DFT results

SevenNet-l3i5 (machine-learned potential) gives KCuCl$_{2}$ (P4/mmm, tetragonal) a bulk modulus of 27 GPa. PET-OMAD-S+D3(BJ) (machine-learned potential) predicts that ordered AlTe$_{0.5}$Se$_{0.5}$ (R3m, rhombohedral) has a bulk modulus of 36 GPa. LDA gives 4H-elemental silver (P63/mmc symmetry prior to optimization) a bulk modulus of 135 GPa. Experimentally, Ag (Fm-3m) has a bulk modulus of 100.7 GPa (298 K, isothermal). MACE-MPA-0 (machine-learned potential) predicts that In2GaAs2Sb (P-3m1) has a bulk modulus of 57 GPa. LDA predicts that ordered Sn$_{0.5}$Ge$_{0.5}$ (F$\bar{4}$3m, cubic) has a bulk modulus of 56 GPa. PET-OMat-S (machine-learned potential) predicts that TiNbCo4 (F-43m) has a bulk modulus of 196 GPa. PET-OMAD-S (machine-learned potential) gives Pb$_{6}$SSe$_{2}$Te$_{3}$ (C2/m, monoclinic) a bulk modulus of 46 GPa. GGA-PBE predicts that ScPd3 (Pm-3m) (on the lattice of LaPd3) has a bulk modulus of 58 GPa. PBE+D3(BJ) predicts that TlIn2P3 (P3m1) has a bulk modulus of 60 GPa. PET-MAD-S 1.6 (machine-learned potential) gives ordered W$_{0.25}$Mo$_{0.75}$N (Cmce, orthorhombic) a bulk modulus of 305 GPa. r²SCAN predicts that alpha-cristobalite silicon dioxide (P4$_{1}$2$_{1}$2, tetragonal) has a bulk modulus of 15 GPa. In the lab, it shows a bulk modulus of 11.5 GPa (single crystal, X-ray diffraction under pressure). PBE+D3(BJ) predicts that wurtzite aluminum arsenide (P6$_{3}$mc, hexagonal) has a bulk modulus of 72 GPa. Experimentally, AlAs (zincblende, F-43m) has a bulk modulus of 77 GPa. MACE-MPA-0 (machine-learned potential) gives Ir$_{4}$CoCu$_{4}$Al$_{7}$ (Cmm2, orthorhombic) a bulk modulus of 180 GPa. LDA predicts that ZnSnSSe (P3m1) has a bulk modulus of 35 GPa. GGA-PBEsol gives BaGaBO3F2 (P-62c) (on the lattice of BaAlBO3F2) a bulk modulus of 86 GPa. GGA-PBE gives InAuSb$_{2}$ (P3m1, trigonal) a bulk modulus of 42 GPa. GGA-PBEsol gives Sr2HfNbO6 (P4/mmm) a bulk modulus of 179 GPa. GGA-PBEsol gives face-centered cubic gold a bulk modulus of 176 GPa. In experiments on it, the bulk modulus is 167 GPa (fcc, ultrasonic). r²SCAN gives δ-niobium mononitride a bulk modulus of 321 GPa. In experiments on NbN (Fm-3m), the bulk modulus is 292 GPa (single crystal, from measured single-crystal elastic constants). PET-OMAD-S (machine-learned potential) gives HfTa$_{2}$Si$_{6}$ (C222, orthorhombic) a bulk modulus of 164 GPa. SevenNet-0 (machine-learned potential) predicts that CsLuC$_{2}$O$_{6}$ (C2/c, monoclinic) has a bulk modulus of 38 GPa. r²SCAN predicts that nickel monoaluminide (Pm$\bar{3}$m, cubic) (same cell size and shape as PdAl) has a bulk modulus of 68 GPa. Experimentally, unstrained NiAl (Pm-3m) has a bulk modulus of 166 GPa. GGA-PBEsol predicts that ordered Si$_{0.5}$Ge$_{0.5}$ (P$\bar{3}$m1, trigonal) has a bulk modulus of 82 GPa. GGA-PBE gives ZrCu$_{2}$Cd (Fm$\bar{3}$m, cubic) a bulk modulus of 115 GPa.